MACE-MPA-0 (machine-learned potential) predicts that hexagonal VGaP [No. 189] has a K0 of 116 GPa.
r²SCAN gives cubic NbFeBi [No. 216] (keeping the NbFeSb lattice) a largest atomic spin magnetic moment of 0.000 μB, a ν (Hill average) of 0.336, a vL (polycrystal) of 5.239 km s⁻¹, a S-wave velocity of the polycrystalline material of 2.602 km s⁻¹ and an elastic Debye temperature θD of 336.0 K.
RPBE gives orthorhombic HfWO5 [No. 31] (under biaxial strain of +2% in the (010) plane) a CBM effective mass of 0.65 m_0.
PBE+D3(BJ) predicts that monoclinic ordered Hf0.75Zr0.25S2 [No. 12] (+0.8% uniaxial strain parallel to [001]) has a longest S–neighbour distance in the first coordination sphere of 2.563 Å and a mean ε_trans of -0.136 %.
PET-MAD-S 1.6 (machine-learned potential) predicts that orthorhombic Pb3S2Se [No. 71] (+1.5% uniaxial strain parallel to [100]) (remark: without LO-TO splitting) has a highest optical phonon frequency at Γ of 197 1/cm.
rigid-ion Morse (force field) gives cubic Sr2TiSnO6 [No. 225] (pressure: 1.5 GPa) a V/N of 13 Å^3/atom.
PBE+D3(BJ) predicts that trigonal ordered In0.25Ga0.75Se0.5S0.5 [No. 156] (+2% uniaxial strain parallel to [11-20]) has a CBM effective mass of 0.13 m_0.
rev-vdW-DF2 predicts that cubic germanium monotelluride [No. 216] has a V/N of 39 Å^3/atom. When GeTe (Fm-3m) is measured, the volume is 27.16 Å³/atom (diffraction).
PBE+D3(BJ) gives HfSSe [P3m1] (+1.5% uniaxial strain along [1-100]) a calculated band-gap energy of 0.5 eV.
PET-OMat-S (machine-learned potential) gives rhombohedral Mn2NiAuSb2 [No. 160] (under biaxial strain of -0.5% in the (0001) plane) a strain energy of 0.439 meV/atom and a ⟨σ∥⟩ (tension positive) of -0.675 GPa.
HSE gives an ultrathin sheet of SnPtS4 (+3% uniaxial strain along the shortest lattice vector) an electron affinity χ of 4.7 eV.
GGA-PBEsol predicts that orthorhombic Nb3MoO8 [No. 21] (-1.5% uniaxial strain parallel to [001]) has a density of states within about 0.4 eV of the Fermi energy of 0.173 states/eV per atom, a strain energy of 2.058 meV/atom and a uniaxial stress (tension positive) of -3.512 GPa.
LDA gives rhombohedral Ga2Se2Te [No. 166] a density of states within about 0.2 eV of the Fermi energy of 0.320 states/eV per atom, a polycrystalline shear modulus in the Voigt-Reuss-Hill approximation of 18.29 GPa, a VRH Young's modulus of 48.05 GPa, an elastic constant C11 of 113.8 GPa, an elastic constant C12 of 46.39 GPa and an elastic constant C13 of 26.68 GPa.
HSE06@PBE gives hexagonal ZrSiC2 [No. 186] a calculated band-gap energy of 1.3 eV.
GGA-PBE predicts that trigonal Sc2InN3 [No. 164] (pressure: 1.5 GPa) has a CBM effective mass of 0.52 m_0.
PET-OMat-S+D3(BJ) (machine-learned potential) gives rhombohedral ScInAlGaO6 [No. 146] (under biaxial strain of -0.75% in the (0001) plane) a strain energy of 1.524 meV/atom and a ⟨σ∥⟩ (tension positive) of -3.058 GPa.
GGA-PBEsol gives ZnP2O6 [Cc] (+1% uniaxial strain along [010]) a strain energy of 0.161 meV/atom and a uniaxial stress (tension positive) of 0.679 GPa.
revPBE predicts that Heusler FeCo2Ge [Fm-3m] has an average vF of 3.500 10⁵ m/s and a largest atomic spin magnetic moment of 2.937 μB.
GGA-PBE predicts that cubic Cu2AuSn [No. 216] has a density of states within about 0.2 eV of the Fermi energy of 0.249 states/eV per atom, an average vF of 10.32 10⁵ m/s, an elastic constant C11 of 90.80 GPa, an elastic constant C12 of 106.4 GPa and an elastic constant C44 of 25.53 GPa.
r2SCAN+D3(BJ) gives triclinic ordered InSe0.25S0.75 [No. 1] (under biaxial strain of -0.75% in the (001) plane) a CBM effective mass of 0.30 m_0.
PET-OMAD-S (machine-learned potential) predicts that tetragonal BaTiO3 [P4mm] (-0.5% biaxial strain in the (001) plane) has a V/N of 13 Å^3/atom. As measured, unstrained BaTiO3 (P4mm) has a volume of 12.85 Å³/atom (diffraction).
r²SCAN predicts that CaPb2 [P63/mmc] has a V/N of 32 Å^3/atom.
r²SCAN predicts that a sheet of PbI2 has an E_vac − E_VBM of 6.7 eV.
PBEsol+D3(BJ) gives antifluorite dilithium telluride [No. 225] (+1.5% uniaxial strain parallel to [001]) a strain energy of 0.587 meV/atom and a uniaxial stress (tension positive) of 0.581 GPa.